Simulation summary

LDA predicts that GeSiC2 (space group Pmm2) has an atomic volume of 11 Å³/atom.
PBEsol gives orthorhombic Mn-Co-Pt-Fe compound Mn2CoPt2Fe3 (space group Amm2, orthorhombic) an atomic volume of 13 Å³/atom.
PET-MAD-S 1.6 (machine-learned potential) predicts that WPS5 (space group C2/c) (remark: without LO-TO splitting) has a highest Γ-point phonon frequency of 527 cm-1.
ωB97X gives NaLiZnTe2 (space group P3m1) (+3% biaxial strain in the (0001) plane, other dimensions held) a computed Eg of 5.6 eV.
Stillinger-Weber (force field) gives HgZn2Te3 (space group Imm2) a Voigt–Reuss–Hill shear modulus of 17.77 GPa, an E_Hill of 47.48 GPa, a νH of 0.336, an aggregate compressional wave velocity VP of 3.308 km s⁻¹, a shear sound speed (polycrystalline) of 1.644 km s⁻¹ and a Debye characteristic temperature from elastic data of 176.6 K.
PBEsol gives Nb2MnSe4 (space group C2/m) (spins alternating (110) planes) an atomic volume of 19 Å³/atom.
PET-OMat-S (machine-learned potential) gives rhombohedral In4Al3P6Sb (space group R3m, rhombohedral) a Voigt–Reuss–Hill shear modulus of 32.69 GPa, an E_Hill of 83.31 GPa, an elastic stiffness c11 of 109.4 GPa, an elastic stiffness c12 of 39.32 GPa, an elastic stiffness c13 of 33.07 GPa and an elastic stiffness c33 of 124.4 GPa.
HSE06 predicts that tetragonal Ti-Co-Ir-Al compound Ti4CoIr8Al3 (space group P4/mmm, tetragonal) (at 8 GPa) has a density of states within about 0.4 eV of the Fermi energy of 0.363 states/eV per atom, a spin polarisation of the electronic states near the Fermi level of -10.23 % and a maximum spin magnetic moment on a single atom of 2.234 μ_B.
PBEsol gives D022 VPd3 (remark: not the ground state) an atomic volume of 14 Å³/atom. In experiments on it, the volume is 14.34 Å³/atom (diffraction).
EAM (force field) gives Ti3Al (space group P63/mmc) an atomic volume of 18 Å³/atom. As measured, Ti3Al (P63/mmc) has a volume of 16.72 Å³/atom (300 K, diffraction).
PBEsol+DMFT gives LuPt2Ni (space group P4/mmm) a max. long-lived d moment (PM state) of 0.358 μ_B, a largest equal-time local magnetic moment of any d shell of 1.024 μ_B and a m*/m_band of 1.884.
r2SCAN predicts that cubic CsRbNaYCl6 (space group F-43m, cubic) (-1.6% biaxial strain in the (001) plane) has an electron effective mass of 1.42 m_e.
PET-OMat-S (machine-learned potential) gives monoclinic Ag-Cu-Ni-Sn compound AgCu4NiSn2 (space group Pm, monoclinic) an E_f of 0.0 eV atom⁻¹.
AM05 predicts that orthorhombic HfO2 (hafnium dioxide) (space group Pbca, orthorhombic) has a computed Eg of 4.4 eV. In experiments on HfO2 (phase not stated), the band gap is 6.0 eV.
rev-vdW-DF2 gives rhombohedral P (phosphorus) (space group R-3m, rhombohedral) an atomic volume of 18 Å³/atom. When P (Cmce) is measured, the volume is 19.03 Å³/atom (293 K, diffraction).
HSE06 gives rhombohedral Mg-Pd-Zn compound Mg4Pd3Zn (space group R-3m, rhombohedral) an E_f of -0.7 eV atom⁻¹.
PBEsol predicts that orthorhombic zirconium iron nitride Zr4FeN2 (space group Cmcm, orthorhombic) (spins ferromagnetic) has a length of lattice vector a of 3.243 Å, a cell length b of 10.90 Å, a c of 11.55 Å, a density of 7.301 g/cm3 and a ⟨dNN⟩ of 2.293 Å.
r2SCAN predicts that monoclinic rubidium ruthenium sulfide RbRuS2 (space group C2/c, monoclinic) has a minimum first-shell coordination distance d_min of Rb of 3.421 Å and a longest Rb–X distance (X = first-shell neighbor) of 3.557 Å.
HSE06+D3(BJ) predicts that monoclinic aluminum bismuth sulfide AlBiS (space group C2/m, monoclinic) (on the lattice of InBiS) has a computed smallest direct gap of 1.422 eV.
PBEsol gives orthorhombic Rh-Pd compound Rh3Pd (space group Imm2, orthorhombic) a density of 12.48 g/cm3, a ⟨dNN⟩ of 2.669 Å, a length of lattice vector a of 2.704 Å, a cell length b of 8.764 Å, a c of 4.661 Å and a mean distance d_avg of the 12 nearest atoms from the Rh site of 2.692 Å.
PET-OMAD-S (machine-learned potential) gives tetragonal Ru-Rh compound RuRh8 (space group I4/mmm, tetragonal) an E_f of 0.0 eV atom⁻¹.
EAM (force field) gives orthorhombic Ti-Pb compound Ti5Pb (space group Cmmm, orthorhombic) (+1% biaxial strain in the (001) plane) (remark: doubtful: it relaxed to a cell whose proportions differ from the given one's by over 8%) an atomic volume of 21 Å³/atom.
PET-OMat-S (machine-learned potential) gives monoclinic nickel germanide Ni5Ge (space group C2/m, monoclinic) a Voigt–Reuss–Hill shear modulus of 65.00 GPa, an E_Hill of 174.9 GPa, a νH of 0.346, an aggregate compressional wave velocity VP of 5.502 km s⁻¹, a shear sound speed (polycrystalline) of 2.673 km s⁻¹ and a Debye characteristic temperature from elastic data of 400.4 K.
MACE-MPA-0 (machine-learned potential) predicts that Fe3Co3Ni4 (space group P3m1) has a bulk modulus K of 177 GPa.